Computed values

## Sr4Au3Bi in I4/mmm, Pd substituting for Au (site 1 of 2), 1 in 15
r2SCAN+rVV10 results
substitution energy E_sub: 0.71 eV

## ordered Cd0.2Hg0.4Zn0.4Te in C2, (100)-oriented surface, film thickness 20.0 Å
DFT-HSE06 results
mean nearest-neighbour distance: 2.667 Å
extent of the slab's atomic coordinates along the surface normal: 20.14 Å
shortest interatomic distance: 2.459 Å

## VSn2Se6 in R-3
rev-vdW-DF2 results
remark: doubtful: the cells may differ in a second way, such as a distortion that only some of them made, so their differences needn't come from the stated change
near-Fermi-level density of states (DOS, window half-width ≈ 0.2 eV): 0.542 states/eV per atom

## hcp Ag, substitutional Li atom, with 4.17% lithium
optPBE-vdW results
remark: doubtful
near-Fermi-level density of states (DOS, window half-width ≈ 0.4 eV): 0.240 states/eV per atom

## CaAgZnSi2 in I-4m2, neutral Ag interstitial, 25-site supercell, all Δμ = 0 relative to the elemental phases
DFT-r2SCAN results
defect formation enthalpy ΔH_f: 2.58 eV

## Sn4PtS9Se in Cm
HSE06+D3 results
calculated maximum bandgap in the neighbourhood of the Fermi energy: 2.264 eV
calculated E_LUMO − E_HOMO: 2.264 eV

## PrLiIn5 in P4/mmm
DFT-PBEsol results
average volume per atom: 23.7 Å^3/atom

## Pd2O3 in Cmmm, neutral C interstitial, 30-atom cell
optB88-vdW results
near-Fermi-level density of states (DOS, window half-width ≈ 0.4 eV): 0.428 states/eV per atom

## AuSn4Sb2 in C2/m, (100)-oriented surface, film thickness 11.9 Å
DFT-PBEsol results
remark: doubtful
near-Fermi-level density of states (DOS, window half-width ≈ 0.2 eV): 0.465 states/eV per atom

## Ti2SnO6 in P-31m
SevenNet-0 (machine-learned potential) results
lowest optical-branch frequency at the BZ center (negative for an imaginary mode): 69.25 cm⁻¹

## MnCo5Ga6 in Immm, (001)-oriented surface, film thickness 6.0 Å
DFT-PBEsol results
near-Fermi-level density of states (DOS, window half-width ≈ 0.2 eV): 0.730 states/eV per atom
degree of spin polarisation around E_F: -27.94 %
largest on-site spin moment: 3.034 Bohr magnetons

## Fe4CoPt3 in I4/mmm, (100)-oriented surface, film thickness 9.4 Å
DFT-HSE06 results
remark: doubtful: the cells may be in different spin or electronic states, so their differences needn't come from the stated change
magnetization M: 2.06 μB per atom

## RuCuAl3 in I4mm, neutral interstitial H atom, 25-site supercell, all Δμ = 0 relative to the elemental phases
MACE-MPA-0 (machine-learned potential) results
defect formation enthalpy ΔH_f: 0.62 eV

## CaBiS2Cl in C2/m, (100)-oriented surface, film thickness 13.2 Å
DFT-HSE06 results
calculated smallest direct gap: 2.038 eV

## K2RuBr6 in C2/m
DFT-HSE06 results
calculated E_LUMO − E_HOMO: 1.441 eV
largest on-site spin moment: 1.626 Bohr magnetons

## Pb4SnSe5 in Immm
DFT-HSE06 results
calculated band gap: 0.48 eV

## Ga4AlN2As3 in R3m, (11-20)-oriented surface, film thickness 7.3 Å
DFT-HSE06 results
calculated band gap: 1.81 eV

## alpha-PbO2-type GeO2, Pd atom occupying a Ge lattice site, substituted fraction x = 1/8
DFT-PBEsol results
calculated maximum bandgap in the neighbourhood of the Fermi energy: 1.594 eV
calculated E_LUMO − E_HOMO: 1.594 eV
expt.: undoped GeO2 (rutile, P42/mnm): band gap = 4.68 eV (10 K, optical absorption)

## Ag2AuGaF6 in C2/m
HISS results
calculated band gap: 3.84 eV

## MgSc3N in P1, O atom occupying a N lattice site (site 2 of 2), substituted fraction x = 1/6
DFT-HSE06 results
near-Fermi-level density of states (DOS, window half-width ≈ 0.4 eV): 0.595 states/eV per atom

## TaNbWVS8 in Pmm2
HSE06+D3(BJ) results
remark: doubtful
magnetization M: 0.21 μB per atom

## CoPt2Ni in I4/mmm
DFT-HSE06 results
remark: doubtful: the cells may be in different spin or electronic states, so their differences needn't come from the stated change
magnetization M: 1.04 μB per atom

## Pb3SSeTe in C2/m, (100)-oriented surface, film thickness 13.0 Å
MS-B86bl results
remark: doubtful: it includes the strain energy of another functional's geometry
surface energy σ: 0.18 J m-2

## Ir in P6_3/mmc, (0001)-oriented surface, film thickness 4.4 Å
DFT-HSE06 results
near-Fermi-level density of states (DOS, window half-width ≈ 0.2 eV): 0.968 states/eV per atom